DFT results

1. RbTiSe2 (001) [C2/c, monoclinic], 11.0 Å film: r²SCAN+rVV10 IP 4.2 eV
2. Ca6Sn2O [P-3m1], (10-10) surface, 11.9 Å film: MACE-MPA-0 (machine-learned potential) surface energy per unit area 0.7 J/m²
3. Cu2HgGeSe2Te2 [Fmm2, orthorhombic]: r²SCAN+SOC theoretical E_gap 0.0 eV
4. Sc2Te3 [R-3, rhombohedral]: MACE-MPA-0 (machine-learned potential) compression modulus 35 GPa
5. Cu5Sb, (010)-oriented film, about 8 Å thick, with Bi for the outermost Sb: LDA theoretical E_gap 0.0 eV
6. Co2PtNi2 (10-11) [R-3m, rhombohedral], 8.9 Å film: r²SCAN ⟨dNN⟩ 2.426 Å, vertical distance between the film's topmost and bottommost nuclei 7.880 Å, minimum atomic pair distance r_min 2.354 Å
7. CdHg4SSe4 (010) [Imm2, orthorhombic], 4.3 Å film: r²SCAN+D4 IP 5.6 eV
8. BaPdSi [P213]: r²SCAN a-axis lattice constant 6.703 Å, theoretical density 5.994 g/cc, ⟨dNN⟩ 2.642 Å, minimum atomic pair distance r_min 2.403 Å [experimental value: a = 6.666 Å (powder X-ray diffraction)]
9. SnGe9 [Imm2], neutral Ge vacancy (site 5 of 5), 30-atom cell: HSE06 electronic density of states near the Fermi level (within about 0.4 eV) 0.176 states/eV per atom
10. Rb2LiIrH6 [P-3m1]: HSEsol+SOC me* 0.98 m_e
11. MgIn2 (10-10) [P-62m, hexagonal], 14.5 Å film: PBEsol work function φ 3.8 eV
12. GeBiSbTe4 [Cm]: PET-MAD-S 1.6 (machine-learned potential) (remark: doubtful: it includes the strain energy of another functional's geometry) formation energy referenced to the R3m phases of GeSb2Te4 and GeBi2Te4 -0.583 meV per atom
13. NiAlGe (110) [F-43m, cubic], 7.9 Å film: PBEsol surface energy per unit area 1.6 J/m²
14. SrAuP [P63/mmc, hexagonal], lead-for-gold substitution, 1 in 8: HSE06 (remark: doubtful: it includes the strain energy of another functional's geometry) substitution energy 2.4 eV
15. RbAgO2 (100) [C2/c, monoclinic], 9.8 Å film: PBEsol surface energy per unit area 0.4 J/m²
16. IrAl3 [Cmcm], (010) surface, 9.5 Å film: PBEsol work function φ 4.5 eV
17. In3AlP2As2 [C2], neutral Al-on-As antisite, 32-atom cell, from the pure elements: r²SCAN+D3(BJ)-ATM (remark: doubtful) formation energy 3.1 eV
18. GeAsSe [C2/m, monoclinic], nanosheet, 1 layer: rVV10 cleavage energy 0.4 J/m²
19. VFeIrRh [I-4m2, tetragonal], neutral iron-on-rhodium antisite, 32-atom cell: PBEsol (remark: doubtful) electronic density of states near the Fermi level (within about 0.4 eV) 0.943 states/eV per atom, spin polarisation of the electronic states near the Fermi level -1.76 %, total spin moment ms of the cell 0.955 μ_B, maximum spin magnetic moment on a single atom 2.372 μ_B
20. RuIr [I41/amd, tetragonal], platinum-for-iridium substitution, 1 in 16: r²SCAN a-axis lattice constant 3.822 Å, c 7.639 Å, mean distance between the dopant and its 12 nearest neighbours 2.718 Å, ΔV_atom/V_atom 0.188 %
21. SrNiF4 (010) [Cmc21, orthorhombic], 7.2 Å film: r²SCAN+rVV10 (remark: not the ground state) electron affinity 3.4 eV
22. Hf6GaBi2 (10-10) [P-62m, hexagonal], 19.7 Å film: r²SCAN+SOC electronic density of states near the Fermi level (within about 0.2 eV) 0.671 states/eV per atom
23. Li2CO3 [P63/mcm, hexagonal]: LDA theoretical largest Eg near the Fermi energy 3.681 eV, theoretical HOMO-LUMO energy gap ΔEHL 3.681 eV [experimental value: Li2CO3 (C2/c): optical gap = 7.5 eV (roughly, between 7.1 and 7.6 eV by the onset's assumed shape, at 295 K, by reflection electron energy loss spectroscopy)]
24. Pb6Se3STe2 [C2, monoclinic]: PET-OMAD-S (machine-learned potential) maximum phonon frequency at Γ (simulation cell) 157.5 cm^-1, formation energy referenced to the Immm phases of Pb3S2Te and Pb3Se2Te 0.688 meV per atom